formula & space group & system & functional & remark & result & experiment \\
\hline
MgPtPdAg & Pmmm & - & HSE06 hybrid DFT & - & density of electronic states g(E) within roughly 0.4 eV on either side of the Fermi level 0.273 states/eV per atom & - \\
Zr₃PtPd₂Al₃ & P6̄2m, no. 189 & (101̄0) facet, 11.9 Å thick & r2SCAN meta-GGA & - & γ_surf 1.98 J/m² & - \\
LiVSi2O6 & C2/c & - & CHGNet 0.3.0 (machine-learned potential) & - & mean atomic volume 10.9 Å3/atom & volume = 10.33 Å³/atom (diffraction) \\
tetragonal thallium monosulfide & I4/mcm, no. 140 & (101) facet, 7.7 Å thick & r2SCAN meta-GGA & - & average nearest-neighbor distance 2.581 angstrom; z_max − z_min of the slab's atomic positions 6.263 angstrom; shortest interatomic contact 2.359 angstrom & - \\
Y3Sc7 & C2/m & - & DFT (PBEsol) & - & density of electronic states g(E) within roughly 0.2 eV on either side of the Fermi level 1.767 states/eV per atom & - \\
K₂TiF₅ & Immm, no. 71 & - & r2SCAN meta-GGA & - & formation enthalpy -3.40 eV atom⁻¹ & - \\
MgSc₁₄Hf & P4/mmm, no. 123 & neutral Sc-site vacancy (V_Sc) (site 3 of 5), 32 atoms per supercell & HSEsol & - & density of electronic states g(E) within roughly 0.4 eV on either side of the Fermi level 1.212 states/eV per atom & - \\
ordered In₀.₇₅Ga₀.₂₅P₀.₂₅As₀.₇₅ & P1, no. 1 & neutral In-on-P antisite defect (In_P), 32 atoms per supercell, pure elements as reference & MACE-MPA-0+D3(BJ) (machine-learned potential) & - & defect formation enthalpy ΔH_f 1.66 eV & - \\
IrCoNi2Al4 & I4mm & (100) surface, 8.0 Å film & HSE06 hybrid DFT & - & density of electronic states g(E) within roughly 0.2 eV on either side of the Fermi level 0.306 states/eV per atom & - \\
RbMnCl3 & P4/mbm & - & BLYP & not the ground state & highest spin magnetic moment among all atomic sites 4.571 μ_B & RbMnCl3 (phase not stated): ordered moment = 3.9 μB (for Mn, 4.2 K, from (100)+(003)+(101) magnetic lines, neutron diffraction) \\
La₂FePdO₆ & R3̄, no. 148 & (112̄0) facet, 8.5 Å thick & r2SCAN+rVV10 & not the ground state & valence band maximum below the vacuum level 5.33 eV & - \\
Ti₃Zn₂Ga & C2/m, no. 12 & - & r2SCAN+D3(BJ) & - & density of electronic states g(E) within roughly 0.4 eV on either side of the Fermi level 0.819 states/eV per atom & - \\
LaY₄Ag & P4/mmm, no. 123 & (101) facet, 10.4 Å thick & DFT (PBEsol) & - & WF 3.01 eV & - \\
Hf₂ZrCo & Cmc2₁, no. 36 & - & SevenNet-l3i5 (machine-learned potential) & - & polycrystalline transverse sound velocity 1.493 km/s; θ_D^el 187.1 K & - \\
RhCu4Zn5 & P4/mmm & (101) surface, 8.7 Å film & HSEsol & - & calculated electronic band gap 0.00 eV & - \\
VS (vanadium monosulfide) & P6̄m2, no. 187 & neutral B interstitial (Bᵢ), 36-atom cell, S-rich growth conditions & DFT (PBEsol) & - & defect formation enthalpy ΔH_f 3.74 eV & - \\